BaTl2O4 in Cmcm, +1% uniaxial strain along [001]
functional: r2SCAN
first-shell Ba bond distance (max.): 3.018 Å
avg. transverse strain ε_T: -0.398 %

Ge3Sb2Se2Te4 in R3m
functional: r2SCAN+rVV10
cell length a: 4.111 Å
lattice parameter c: 62.91 Å
D_calc: 6.113 g/cm^3
mean nearest-neighbour distance: 2.837 Å

Ba₄AsTe₂I in I4/mmm
functional: PBEsol
bulk modulus K: 30 GPa

Li4CdN2 in C2/m, -1.2% biaxial strain in the (0001) plane
functional: PBEsol
remark: doubtful
Im(ñ) at 589 nm: 0.719

KAgGaBO₄ in I-4
functional: r2SCAN
electron band mass: 0.37 mₑ

SbGa₃N₂P₂ in P3m1
functional: r2SCAN
formation enthalpy: -0.03 eV atom⁻¹

BiSb3P4Te4 in P1
functional: vdW-DF2
remark: doubtful: it relaxed to a cell whose proportions differ from the given one's by over 8%
min. optical phonon freq. at Γ (imag. as negative): 22.79 cm⁻¹

KTlIn₂Cl₄ in P2/m
functional: HSE06
remark: doubtful: it includes the strain energy of another functional's geometry
formation enthalpy: -1.17 eV atom⁻¹

TiSn₂Pt₂S₁₀ in P3m1, lattice fixed to that of TiSn₂Pt₂Se₁₀
functional: HSE06
calculated smallest direct gap: 0.927 eV

molybdite (molybdic oxide), (010)-plane biaxial strain: +2.4%
functional: rev-vdW-DF2
V/N: 13.3 Å³ per atom
observed: unstrained MoO3 (Pnma): volume = 12.69 Å³/atom (diffraction)

Sr₃ZrTi₂O₉ in P-3m1
functional: PBEsol
C33: 292.2 GPa
C44: 115.5 GPa
polycrystalline Poisson's ratio ν (Hill average): 0.251
longitudinal wave velocity of the polycrystalline aggregate: 7.758 km s⁻¹
polycrystalline transverse sound velocity: 4.476 km s⁻¹
Θ_D (elastic): 636.6 K

Sn2HfH8 in C2/m
functional: vdW-DF2
D(E) averaged from about 0.4 eV below to about 0.4 eV above E_F: 0.169 states/eV per atom

BaAgN in C2/c, uniaxial strain ε = +1.2% along [010]
functional: PBEsol
V/N: 22.0 Å³ per atom

Ba₃Be₃As₂PH₃ in R3, (10-10)-plane biaxial strain: +0.8%
functional: PBEsol
strain energy E_s: 0.704 meV atom⁻¹
average in-plane normal stress (+ tensile, − compressive): 1.037 GPa

Ba₃VN₃ in Cmcm
functional: evGW0@r2SCAN
calculated smallest direct gap: 0.325 eV

ZnGa₂SeTe₃ in P1, P1 configuration, 42% heteroatomic pairs
functional: M08-HX
calculated E_gap: 4.16 eV